DFT results

NaNiO2 (space group P63/mmc) by PBEsol → ρ_calc 4.058 g/cm³, mean NN distance 1.994 Å, cell parameter a 2.962 Å, average nearest-neighbor distance at the 2-coordinate Na site 2.120 Å; vs experiment: NaNiO2 (monoclinic low-temperature form, C2/m): density 4.72 g/cm³
GaAlBN3 (space group P3m1), under 6 GPa by PBE → electron effective mass 0.39 m_0
ScBa2Cu3O7 (space group Pmmm) by PBEsol (remark: doubtful) → electronic density of states near the Fermi level (within about 0.4 eV) 0.294 states/eV per atom
L12 FePt3 (space group Pm-3m) by r2SCAN (remark: not the ground state) → net spin moment 1.2 Bohr magnetons per atom; vs experiment: Fe0.25Pt0.75 (alloy, Fm-3m): saturation moment per atom 0.94 μB (4.2 K, magnetization)
HfZr2Ti3N6 (space group Cm) by MACE-MPA-0 (machine-learned potential) → Voigt–Reuss–Hill shear modulus 132.9 GPa, Hill-averaged Young's modulus 339.6 GPa, Poisson's ratio νH in the Hill approximation 0.277, vL (polycrystal) 7.584 km/s, shear sound speed (polycrystalline) 4.210 km/s, ΘD (elastic) 630.4 K
WC-type VN (space group P-6m2) by PW91 → mean Fermi speed 2.485 10⁵ m/s
Ti5CoSb9 (space group P4/n) by PBE → enthalpy of formation -0.3 eV atom⁻¹
AuAgSn2 (space group P-3m1) by PBE → cell volume per atom 24 A^3/atom
GaAlP2 (space group Cm), uniaxial [010] strain of -2.25% by GFN1-xTB (tight binding) → elastic strain energy 3.695 meV per atom, uniaxial stress σ (positive in tension) -2.450 GPa
GeSi2O6 (space group C2) by GW (G₀W₀@PBE) → theoretical band-gap energy 7.6 eV
Sn3Ge3N8 (space group Pm) by PBEsol → cell volume per atom 14 A^3/atom
CsCrS2 (space group R-3m) by PBEsol → orientationally averaged effective hole mass (harmonic average) 1.294 m_0
CSi7 (space group R3m) by r2SCAN → wavenumber of the lowest-lying optical phonon at the Brillouin zone centre (negative if imaginary) 99.28 cm-1
titanium orthosilicate (space group F-43m) by PBE → electron effective mass 3.82 m_0
MgAl4GeN6 (space group Cm) by PBE0@PBE → theoretical lowest direct band-gap energy E_dir 5.292 eV
Li2NbTaO6 (space group R-3) by PBE → wavenumber of the lowest-lying optical phonon at the Brillouin zone centre (negative if imaginary) -113.4 cm-1
WMoN2 (space group Pmm2) by r2SCAN → electronic density of states near the Fermi level (within about 0.2 eV) 0.505 states/eV per atom
Ti4Pt3NiSi8 (space group Pm), +2% uniaxial strain along [001] by PBE → theoretical band-gap energy 0.0 eV
SnGe6Pb (space group P3m1) by PET-OMat-S (machine-learned potential) → K0 45 GPa
KTlCl2 (space group P-3m1) by RPBE (remark: without LO-TO splitting) → maximum zone-center phonon frequency (no LO-TO splitting) 136 cm-1
Sn2SSe (space group R-3m), -0.5% (11-20) biaxial strain by PET-OMat-S (machine-learned potential) (remark: without LO-TO splitting) → maximum zone-center phonon frequency (no LO-TO splitting) 171 cm-1
cadmium monoxide (space group P63/mmc) by PBEsol → ρ_calc 8.053 g/cm³, mean NN distance 2.369 Å, cell parameter a 3.265 Å, unit cell dimension c 5.738 Å, average nearest-neighbor distance at the 6-coordinate O site 2.369 Å; vs experiment: CdO (cubic, Fm-3m): density 8150 kg/m³ (298 K)
cubic cesium tribromogermanate by PBE → cell volume per atom 36 A^3/atom
ScAl2GaO6 (space group R3) by PBEsol → orientationally averaged effective hole mass (harmonic average) 1.685 m_0, Voigt–Reuss–Hill shear modulus 106.5 GPa, Hill-averaged Young's modulus 274.6 GPa, elastic modulus C11 388.8 GPa, elastic modulus C12 174.1 GPa